A neutral Si-on-Ag antisite (site 4 of 4) in CaAg4Al8Si (P4mm) (28-atom cell) was studied in SG4, where its mean density of states in a window of roughly ±0.4 eV centred on EF equals 0.293 states/eV per atom. Within r2SCAN meta-GGA, the V_{Ni}⁰ defect (site 2 of 4) in tetragonal intermetallic Ti₂Ni₉Zn (P4/mmm) (vs. pure elements, 48 atoms/cell) is found to have a formation enthalpy of 2.02 eV. Within HSEsol, monoclinic GaAl₂PSb₂(010) (Cm) (slab thickness = 4.2 Å) is found to have an electron affinity χ of 3.56 eV. Within GGA-PBEsol, the Ti_{Cu}⁰ defect (9-fold site) in tetragonal intermetallic MgTiCu₄ (P4/mmm) (supercell size: 24 atoms) (remark: doubtful) is found to have a total spin moment ms of the cell of 2.722 μB. Within PBEsol+D3(BJ), cubic Ca₆SnSiO₂ (Fm3̄m) (remark: doubtful: it includes the strain energy of another functional's geometry) is found to have a heat of formation of -1.70 eV per atom. The V_{Se}⁰ defect (next to 1 In) in orthorhombic LaInOSe₂ (Aem2) (vs. pure elements, 30 atoms/cell) was studied in DFT-LDA (remark: doubtful: it includes the strain energy of another functional's geometry), where its formation enthalpy equals 1.65 eV. Within HSE06+D3(BJ), the V_{Pt}⁰ defect (site 1 of 2) in trigonal HfPt₄Se₁₀ (hafnium platinum selenide) (P3̄m1) (vs. pure elements, 45 atoms/cell) (remark: doubtful: it includes the strain energy of another functional's geometry) is found to have a formation enthalpy of 3.94 eV. Within MACE-MPA-0+D3(BJ) (machine-learned potential), In substituting for Si in thortveitite (Sc2Si2O7) (C2/m) (1 in 8) is found to have a substitutional energy of 5.72 eV. Si substituting for Ga in GaVO4 (Pnc2) (25% Si) was studied in GGA-PBEsol, where its total spin moment ms of the cell equals 1 μB and its maximum local spin moment equals 0.346 μB. orthorhombic titanium monotelluride(001) (Pnma) (slab thickness = 10.0 Å) was studied in GGA-PBEsol, where its computed energy band gap equals 0.00 eV. Within optB88-vdW, Mo substituting for Mn in Heusler Co2MnGa (Fm-3m) (1 in 8) (remark: doubtful: it includes the strain energy of another functional's geometry) is found to have a substitutional energy of 0.28 eV. Within HSE06 hybrid DFT, the Au_{Zn}⁰ defect in rhombohedral intermetallic PdAu₂Zn₂ (R3̄m) (vs. pure elements, 35 atoms/cell) (remark: doubtful: it includes the strain energy of another functional's geometry) is found to have a formation enthalpy of 0.93 eV. PrAsO4 (I41/a) was studied in rMS-RPBEl, where its maximum local spin moment equals 1.885 μB. Within SG4, monoclinic potassium dichloroiodate(I) (C2/c) is found to have a heat of formation of -1.11 eV per atom. Within TASK, the V_{Nb}⁰ defect in cubic FeNbF₆ (iron niobium fluoride) (Fm3̄m) (supercell size: 32 atoms) is found to have a mean density of states in a window of roughly ±0.4 eV centred on EF of 0.289 states/eV per atom, a spin polarization near EF of -100 %, a total spin moment ms of the cell of 17 μB and a maximum local spin moment of 4.204 μB. The Sb_{Zn} defect in cubic Hg₃ZnS₄ (mercury zinc sulfide) (P4̄3m) (1/4 substitution) was studied in r2SCAN meta-GGA, where its substitutional energy equals 2.97 eV. Ga substituting for Ge in a sheet of AlGeTe3 (1 in 4) was studied in r2SCAN meta-GGA, where its lattice parameter along the a axis equals 4.060 Å, its lattice constant b equals 6.917 Å, its separation of the outermost nuclei along the surface normal equals 8.108 Å, its average distance from the dopant site to its 6 nearest neighbors equals 2.866 Å and its change in the in-plane area per atom equals 0.159 %. cubic Mn₅Cr₃Co₄Ge₄ (manganese chromium cobalt germanide) (P4̄3m) was studied in DFT-LDA (remark: doubtful: it includes the strain energy of another functional's geometry), where its heat of formation equals -0.11 eV per atom. The (112̄0) surface of trigonal Hf₃ZrBi₂P₂ (hafnium zirconium bismuth phosphide) (P3m1) (slab thickness = 3.8 Å) was studied in HSEsol (remark: doubtful), where its mean density of states in a window of roughly ±0.2 eV centred on EF equals 0.407 states/eV per atom. tetragonal NpOS (P4/nmm) was studied in PBEsol+SOC, where its maximum local spin moment equals 2.744 μB and its largest absolute orbital contribution to an atom's magnetic moment equals 2.472 μB. Within WC, P substituting for Se (4-fold site) in Sr2SnSe4 (Ama2) (1 in 16) is found to have a total spin moment ms of the cell of 1 μB and a maximum local spin moment of 0.457 μB. The Ti_{Ag} defect in alpha-silver gallium oxide (1/7 substitution) was studied in PBEsol+SOC (remark: doubtful: the moment doesn't fit the electron count, so bands are partly filled on this k-mesh), where its total spin moment ms of the cell equals 2.273 μB, its maximum local spin moment equals 1.276 μB and its largest absolute orbital contribution to an atom's magnetic moment equals 0.017 μB. Within r²SCAN+D3(BJ), the Vac_{Sc}⁰ defect (site 2 of 2) in triclinic Sc₂ZnVO₆ (scandium zinc vanadium oxide) (P1) (vs. pure elements, 30 atoms/cell) (remark: doubtful: it includes the strain energy of another functional's geometry) is found to have a formation enthalpy of 7.78 eV. Within r²SCAN+D3(BJ), tetragonal intermetallic Ag₄CuIn(110) (P4/mmm) (slab thickness = 4.2 Å) is found to have a computed energy band gap of 0.00 eV. Br substituting for S (4-fold site) in V3S4 (P63/m) (12.5% Br) was studied in r2SCAN meta-GGA, where its mean density of states in a window of roughly ±0.4 eV centred on EF equals 0.411 states/eV per atom. Within DFT-LDA, the (001) surface of TiCuB (Cmcm) (7.5 Å film) is found to have a mean density of states in a window of roughly ±0.2 eV centred on EF of 0.543 states/eV per atom. Within r²SCAN+D3(BJ)-ATM, the Zn_{Al} defect in tetragonal Cu₂AlBS₄ (I4̄) (1/4 substitution) (remark: doubtful: the moment doesn't fit the electron count, so bands are partly filled on this k-mesh) is found to have a total spin moment ms of the cell of 0.804 μB and a maximum local spin moment of 0.068 μB. C14 SmOs₂(101̄0) (slab thickness = 4.6 Å) was studied in GGA-PBEsol, where its mean nearest-neighbour distance equals 2.657 Å, its film thickness (nucleus to nucleus) equals 3.511 Å and its minimum nearest-neighbour distance equals 2.337 Å. rutile-type silicon dioxide was studied in HSE06@PBE, where its computed energy band gap equals 7.70 eV. Measurements on it find an optical gap of 8.75 eV (single crystal, 290 K, optical absorption threshold). PtAu5Zn2 (Pm) (close pair) was studied in r2SCAN meta-GGA, where its mean density of states in a window of roughly ±0.4 eV centred on EF equals 0.319 states/eV per atom. The V_{Al}⁰ defect in cubic intermetallic RhCuAl₂ (Fm3̄m) (vs. pure elements, 32 atoms/cell) was studied in SevenNet-0 (machine-learned potential), where its formation enthalpy equals 0.86 eV. Within evGW0@r²SCAN, tetragonal Sr₃PbTe₄ (strontium lead telluride) (P4/mmm) is found to have a computed largest energy gap near the Fermi level of 1.838 eV and a computed occupied-unoccupied gap of 1.838 eV.